Computed values

MgZnO2 (C2/m, #12) (under an applied pressure of 16 GPa) was studied in hybrid DFT (HSE06), where its theoretical energy band gap equals 4.44 eV. Experiment gives MgZnO2 (alloy, P63mc) a band gap of 4.5 eV (film).
WN (P63mc, #186) was studied in SG4, where its theoretical energy band gap equals 0.00 eV.
FeF3 (Pm-3m, #221) (uudd state) was studied in DFT (r2SCAN), where its theoretical energy band gap equals 1.15 eV.
Within B1WC, Mg2Cd2ZnS5 (Cm, #8) is found to have a theoretical energy band gap of 3.02 eV.
Within hybrid DFT (HSE06), Sn2Si4C5Ge (Pmm2, #25) (under an applied pressure of 15 GPa) is found to have a theoretical energy band gap of 0.00 eV.
Within BLYP, ScZrP2 (R-3m) is found to have a theoretical energy band gap of 0.00 eV.
GaAl2Bi3 (P3m1, #156) was studied in r²SCAN0, where its theoretical energy band gap equals 0.55 eV.
In5GaN3As3 (P3m1, #156) (under an applied pressure of 10 GPa) was studied in DFT (r2SCAN), where its theoretical energy band gap equals 0.00 eV.
Rb2CuAgHfTe4 (C222, #21) (under an applied pressure of 2 GPa) was studied in SCAN0, where its theoretical energy band gap equals 2.73 eV.
Ca2AuCu4As3 (P-4m2, #115) ((001) in-plane biaxial strain of +2.4%) was studied in hybrid DFT (HSE06), where its theoretical energy band gap equals 0.00 eV.
Within PBEsol+DMFT, Fe3Ni (P2/m, #10) (-1% [100] uniaxial strain) is found to have a theoretical energy band gap of 0.00 eV.
Sn3O4 (P21/c, #14) (+0.75% [001] uniaxial strain) was studied in B3LYP, where its theoretical energy band gap equals 3.05 eV. When Sn3O4 (P21/c) is measured, the band gap is 2.61 eV (nanostructure, diffuse reflectance).
CuInSn2O6 (R3, #146) was studied in hybrid DFT (HSE06) (remark: doubtful), where its theoretical energy band gap equals 0.40 eV.
Sr2Ca4SeTe5 (C2/m, #12) (+1% [010] uniaxial strain) was studied in DFT (r2SCAN), where its theoretical energy band gap equals 1.98 eV.
Within DFT (PBEsol), Mn8Ge (I4/mmm, #139) ((001) in-plane biaxial strain of +0.8%) is found to have a theoretical energy band gap of 0.00 eV.
Within DFT (PBEsol), Sr4Sn3Si (Pmm2, #25) (constrained to the Sr4Ga3Si lattice) is found to have a theoretical energy band gap of 0.00 eV.
Within HSE12, Ca5MgTe5S (Cm, #8) ((100) in-plane biaxial strain of +1.5%) is found to have a theoretical energy band gap of 2.64 eV.
Within HISS, CaRh3Ge2 (P6/mmm) is found to have a theoretical energy band gap of 0.00 eV.
Within hybrid DFT (HSE06), VTe5 (Cmcm, #63) is found to have a theoretical energy band gap of 0.00 eV.
Within hybrid DFT (HSE06), GaBN2 (P-4m2, #115) (+2% [110] uniaxial strain) is found to have a theoretical energy band gap of 4.30 eV.
GaAl5P4N2 (Cm) was studied in DFT-LDA, where its theoretical energy band gap equals 0.17 eV.
Within RS-DDH, K2PdS2 (Immm, #71) is found to have a theoretical energy band gap of 2.53 eV.
C14H14N4O6 (P-1, #2) (under an applied pressure of 1.5 GPa) was studied in GW (G0W0@PBE), where its theoretical energy band gap equals 4.26 eV.
Within DD-r²SCANH, cubic KNbO3 (under an applied pressure of 12 GPa) is found to have a theoretical energy band gap of 3.48 eV.